Computed values

| formula | symmetry | expt. | functional | remark | calculated VBM–CBM gap [eV] |
|---|---|---|---|---|---|
| MoO3 | P31m | MoO3 (Pnma): band gap 2.8 eV (powder, diffuse reflectance) | an optimally tuned hybrid with spin-orbit coupling | - | 3.75 |
| C2Cl2Zr3 | P3m1 | - | r2SCAN | - | 0.00 |
| OZn | - | band gap 3.2 eV (300 K) | HSE06 | - | 2.53 |
| In2P3S12Tl | C2 | - | r2SCAN+rVV10 | - | 1.97 |
| HgO8SmW2 | P-1 | - | DD-r2SCANH | 4f levels left out | 4.81 |
| Bi2O10Se3 | C2/c | - | G0W0 with spin-orbit coupling | - | 5.41 |
| β-cristobalite O2Si | I-42d | O2Si (amorphous): band gap 8.9 eV (approximate) | HSE06 | - | 7.59 |
| NaSi2N3 | Cmc21 | - | HSE06 | - | 5.81 |